First-principles data

Formula	Space group	System	Theory	Result	experiment
TiSi3C4	P-4m2	(001) in-plane biaxial strain of -1%	DFT-LDA	electron effective mass 0.81 m_e	-
hexagonal La2O3	-	+1% uniaxial strain parallel to [11-20]	PET-MAD-S 1.6 (machine-learned potential)	mean lattice thermal conductivity at 300 K 2.929 W/(m K); lattice thermal conductivity across the c axis at 300 K 3.118 W/(m K); lattice thermal conductivity along the c axis at 300 K 2.553 W/(m K); mean lattice thermal conductivity at 300 K with a single isotope of each element 2.930 W/(m K)	-
macedonite (PbTiO3)	-	(001) in-plane biaxial strain of -1%	GGA-PBEsol	elastic constant C13 70.68 GPa; elastic constant C33 40.69 GPa; elastic constant C44 51.74 GPa; energy relative to the unstrained cell 0.689 meV/atom; mean in-plane stress, positive in tension -0.893 GPa; Poisson's ratio (Hill average) 0.262	unstrained PbTiO3 (P4mm): C33 105 GPa (single crystal, Brillouin scattering), C44 65 GPa (single crystal, Brillouin scattering); unstrained PbTiO3 (tetragonal perovskite, P4mm): Poisson's ratio 0.2; unstrained PbTiO3 (tetragonal, P4mm): C13 70 GPa
cadmium telluride CdTe	P63/mmc	-	MACE-MPA-0 (machine-learned potential)	energy relative to the wurtzite structure 205.5 meV/atom	-
ScGaAlN3	P3m1	-	GW (G0W0 from PBEsol)	calculated smallest direct gap 3.370 eV	-
TaHfCN	P4/mmm	-	GGA-PBEsol	formation energy -1.2 eV/atom	-
Ag	-	-	GGA-PBE	density of states within about 0.2 eV of the Fermi level 0.271 states/eV per atom; mean Fermi velocity 14.21 10⁵ m/s; Drude plasma energy (mean over directions) 9.054 eV; resistivity times mean free path, ρλ (mean over directions) 8.753 10⁻¹⁶ Ω m²	plasma energy 9.2 eV (optical constants)
yttrium carbide Y2C	R-3m	-	r²SCAN	resistivity from phonons at 300 K (in the basal plane) 45.39 μΩ cm; resistivity from phonons at 300 K (along c) 160.7 μΩ cm; electron-phonon coupling constant λ 0.278; electrons' mean free path at 300 K 4.100 nm	resistivity 446 μΩ cm (293 K), resistivity 217 μΩ cm (polycrystal, 300 K)
Mo-Al compound MoAl2	P4/mmm	-	r²SCAN	resistivity at 300 K 18 μΩ cm	MoAl2 (phase not stated): resistivity 241 μΩ cm (293 K)
magnesium oxide MgO	-	-	GGA-PBEsol	elastic constant C44 144.2 GPa; Poisson's ratio (Hill average) 0.186; longitudinal speed of sound in a polycrystal 9.526 km/s; transverse speed of sound in a polycrystal 5.914 km/s; elastic Debye temperature 920.8 K	C44 155.8 GPa (cubic, single crystal, 298 K), Poisson's ratio 0.175, longitudinal speed of sound 9.692 km/s, transverse speed of sound 6.01 km/s (periclase), Debye temperature 942 K (periclase)
B2 CoAl	Pm-3m	-	GGA-PBEsol	bulk modulus 194 GPa	bulk modulus 162 GPa
B2 RuGa	Pm-3m	at 4.5 GPa	GGA-PBEsol	electron-phonon coupling constant λ 0.522; electrons' mean free path at 300 K 6.104 nm	-